InGaAlSb3 (P3m1) | DFT-PBE | bulk modulus 43 GPa
Ta (Im-3m) | DFT-PBEsol | bulk modulus 206 GPa [observed: bulk modulus 197 GPa (polycrystal, 293 K)]
Sc3InN4 (Pm-3m) | PET-MAD-S 1.6 (machine-learned potential) | bulk modulus 197 GPa
Mg4CdO5 (Immm) | DFT (LDA) | bulk modulus 170 GPa
Fe9In2GeC3 (P-3m1) | MACE-MPA-0 (machine-learned potential) | bulk modulus 212 GPa
WMo6 (C2/m) | EAM (force field) | bulk modulus 277 GPa
Zr3C2 (R-3c) | DFT-PBEsol | bulk modulus 185 GPa
Fe2Co3Ni3 (P-4m2) | PET-OMat-S (machine-learned potential) | bulk modulus 175 GPa
ordered Sc0.5Al0.5Zr2N (P-6m2) | SevenNet-l3i5 (machine-learned potential) | bulk modulus 139 GPa
AgInI4 (P2/m) | PBE+D3 | bulk modulus 19 GPa
ordered Al0.125In0.125Ga0.75P0.25As0.75 (Cm) | GFN1-xTB (tight binding) | bulk modulus 62 GPa
ordered Ga0.2Al0.8As (I-4) | MACE-MPA-0+D3(BJ) (machine-learned potential) | bulk modulus 87 GPa
Cd2AsBr (R3m) | PET-OMat-S+D3(BJ) (machine-learned potential) | bulk modulus 28 GPa
MgZn5O6 (Cm) | SevenNet-l3i5 (machine-learned potential) | bulk modulus 128 GPa
GeSb2STe3 (R3m) | DFT (LDA) | bulk modulus 47 GPa
Sn3PbSeS3 (P4/mmm) | DFT (r2SCAN) | bulk modulus 58 GPa
Ni2Au (C2/m) | MACE-MPA-0 (machine-learned potential) | bulk modulus 157 GPa
B1 SrSe | DFT-PBE | bulk modulus 41 GPa [observed: bulk modulus 45.2 GPa (powder)]
BiSbSe2Te (R3m) | PET-OMAD-S+D3(BJ) (machine-learned potential) | bulk modulus 48 GPa [observed: BiSbSe2Te (alloy, R-3m): bulk modulus 46.5 GPa (high-pressure X-ray diffraction)]
Sn2GeSi5 (R3m) | DFT-PBE | bulk modulus 64 GPa
WMo3N4 (P-6m2) | PET-OMat-S (machine-learned potential) | bulk modulus 354 GPa
bcc Fe (Im-3m) | DFT (LDA) | bulk modulus 244 GPa [observed: bulk modulus 173 GPa (α, bcc, single crystal, 298 K, derived from measured single-crystal elastic constants)]
ordered Cd0.6Zn0.4S0.4Se0.6 (Cm) | PET-OMAD-S (machine-learned potential) | bulk modulus 59 GPa
ordered ZnGe0.5Si0.5N2 (Pc) | PET-MAD-S 1.6+D3(BJ) (machine-learned potential) | bulk modulus 195 GPa